h-BN (P63/mmc), -1.6% uniaxial strain along [0001]; PBE0@PBE; theoretical smallest direct gap: 5.441 eV [measured: BN (hexagonal (layered), P63/mmc): smallest direct gap 6.42 eV (film, 300 K, photocurrent excitation spectroscopy)]
InGa2ScN4 (P3m1); HSEsol; theoretical smallest direct gap: 2.213 eV
In2ScAlN4 (Cm); PBEsol0; theoretical smallest direct gap: 3.141 eV
BaTi2SnO6 (Fm-3m), lattice parameters set to PbTi2SnO6 values; TPSS; theoretical smallest direct gap: 1.550 eV
ordered Mg0.5Zn0.5O (R3m), at 3 GPa; HSE06@PBE; theoretical smallest direct gap: 3.424 eV [measured: Mg0.5Zn0.5O (alloy, P63mc): band gap 4.5 eV (film)]
Ba2LaNbO6 (Fm-3m); BLYP; theoretical smallest direct gap: 3.072 eV
GeSc3SbSe7 (P3m1); rev-vdW-DF2; theoretical smallest direct gap: 0.916 eV
GaBP2 (P3m1); GW (G0W0 from PBE); theoretical smallest direct gap: 1.705 eV
CsCuO (Cmcm); DFT-HSE06; theoretical smallest direct gap: 2.374 eV
In6GaSbAs6 (R3m), at 1 GPa; DFT-r2SCAN (remark: doubtful: the gap is so narrow that the bands may be crossed or inverted); theoretical smallest direct gap: 0.073 eV
diamond cubic Si (Fd-3m); LDA+SOC; theoretical smallest direct gap: 2.487 eV [measured: smallest direct gap 3.4 eV (300 K)]
hafnium germanate (Cmmm), -0.8% (010) biaxial strain; HSE06@PBE; theoretical smallest direct gap: 3.562 eV
α-beryllium bromide; PBE0@PBE; theoretical smallest direct gap: 7.403 eV
SnGe2N4 (R3m); DFT-PBE; theoretical smallest direct gap: 0.746 eV
γ-cuprous iodide; DFT-HSE06; theoretical smallest direct gap: 2.557 eV [measured: band gap 3.1 eV (approximate value)]
ordered WSe0.5Te1.5 (P3m1); optB88-vdW; theoretical smallest direct gap: 0.812 eV
CdSiN2 (R3m), lattice parameters set to ZnSiN2 values; DFT-r2SCAN; theoretical smallest direct gap: 0.358 eV
ordered Ge0.1Si0.9 (I-4m2); HSEsol; theoretical smallest direct gap: 1.037 eV
B1 lithium chloride; DFT-HSE06; theoretical smallest direct gap: 7.737 eV [measured: band gap 9.4 eV (NaCl structure)]
cobalt triantimonide (Im-3), uniaxial strain ε = +1% along [111]; DFT-PBE (remark: doubtful: the gap is so narrow that the bands may be crossed or inverted); theoretical smallest direct gap: 0.115 eV [measured: unstrained CoSb3 (skutterudite, Im-3): band gap 0.04 eV (single crystal, Shubnikov-de Haas)]
ordered Mg0.4Hg0.6Te (Imm2); PBEsol0; theoretical smallest direct gap: 1.610 eV
SrAl2HfO6 (P-3m1); HSE06@PBE; theoretical smallest direct gap: 4.597 eV
sodium arsenide (P63/mmc); HSE06@PBE; theoretical smallest direct gap: 0.723 eV
BiSbTe3, sheet; DFT (LDA); theoretical smallest direct gap: 0.903 eV
WMoSe4 (P-3m1); HSE06@PBE; theoretical smallest direct gap: 1.913 eV [measured: WMoSe4 (alloy, P63/mmc): smallest direct gap 1.6 eV (80 K, reflectance)]
GeSi2N4 (Pm), at 20 GPa; HSE06@PBE; theoretical smallest direct gap: 5.841 eV
ordered RuGe0.25Si0.75 (R3), uniaxial strain ε = -0.75% along [0001]; GW (G0W0 from PBE) (remark: doubtful: the step to a band edge, which was taken from another method's bands, may not hold here); theoretical smallest direct gap: 0.387 eV
PtZrTiS6, isolated sheet, in-plane strain: +0.75%, biaxial; DFT-HSE06; theoretical smallest direct gap: 2.053 eV
SrMg2N2 (P-3m1), -1.2% (0001) biaxial strain; DFT-PBEsol; theoretical smallest direct gap: 1.703 eV
vacancy-ordered double perovskite Cs2TeCl6 (Fm-3m), at 3 GPa; r²SCANh; theoretical smallest direct gap: 3.434 eV
Janus SnSSe; HSE06@PBE; theoretical smallest direct gap: 1.976 eV
ordered InP0.5As0.5 (P3m1), -1.5% [0001] uniaxial strain, lateral dimensions fixed; GW (G0W0 from PBE); theoretical smallest direct gap: 0.721 eV